DFT results

- ordered ZnS0.25Se0.5Te0.25 (P3m1): PET-OMat-S (machine-learned potential) Hill-averaged shear modulus GH 24.84 GPa, aggregate Young's modulus Y (VRH) 64.51 GPa, C11 88.64 GPa, C12 39.37 GPa, C13 29.23 GPa, C33 107.8 GPa
- Ag4Al3 (Immm), +1% biaxial strain in the (001) plane: r2SCAN meta-GGA longest center-to-vertex distance in the Ag coordination polyhedron 3.005 angstrom, ε⊥ (normal to the (001) plane) -0.771 %
- Al1 B4 N5 (I-4), at 6 gigapascals: r2SCAN meta-GGA computed minimum vertical band gap 5.242 eV
- ordered Mg0.25Cd0.5Zn0.25O (P3m1): HSE06 hybrid DFT (remark: doubtful: it includes the strain energy of another functional's geometry) enthalpy of formation -1.54 eV per atom
- Rh2 Ru4 Ta1 W1 (C2/m): HSE06 hybrid DFT enthalpy of formation -0.30 eV per atom
- S10 Sn3 Ti2 (P-3m1): PBEsol+DMFT maximum long-time d-shell magnetic moment in the paramagnetic phase 0.000 μ_B, highest instantaneous on-site magnetic moment of the d electrons 1.419 μ_B
- P6 Pb2 Si1 Zn3 (C2): PET-OMat-S (machine-learned potential) (remark: without LO-TO splitting) maximum zone-center phonon frequency (no LO-TO splitting) 449 cm^-1
- In2 N4 Sc1 Y1 (P4mm): DFT (PBEsol) mean atomic volume 12.7 Å³/atom
- Cd3SnSe4 (I-42m), +2% uniaxial strain along [100], other dimensions held: DFT (PBEsol) minimum optical phonon frequency ω_min at the Γ point (imaginary modes negative) 37.04 cm^-1
- Al1 H6 Rb3 (Fm-3m): DFT (PBEsol) electron effective mass m* 0.36 m₀
- ordered Ga0.5Al0.5N (R-3m), +2.4% axial strain along [11-20] at fixed cross-section: PET-OMat-S (machine-learned potential) strain energy 7.452 meV per atom, stress along the uniaxial loading direction (positive for tension) 10.69 GPa
- ordered Ge0.125Si0.875C (R3m): r2SCAN meta-GGA enthalpy of formation -0.26 eV per atom
- Hf1 Sn1 Te4 (P-1): r2SCAN meta-GGA density of electronic states g(E) within roughly 0.4 eV on either side of the Fermi level 0.391 states/eV per atom
- Li1 Rb1 Se1 (P4/nmm): HSE06 hybrid DFT computed band gap 3.31 eV
- AlSb (P42/mnm), on the lattice of GaSb: optB88-vdW (remark: without LO-TO splitting) maximum zone-center phonon frequency (no LO-TO splitting) 314 cm^-1 [measured: unstrained AlSb (F-43m): highest zone-centre phonon = 319 cm⁻¹ (infrared reststrahlen reflectivity)]
- La1 Pd2 Ti1 Zn1 (I-4m2): HSE06 hybrid DFT (remark: without LO-TO splitting) maximum zone-center phonon frequency (no LO-TO splitting) 209 cm^-1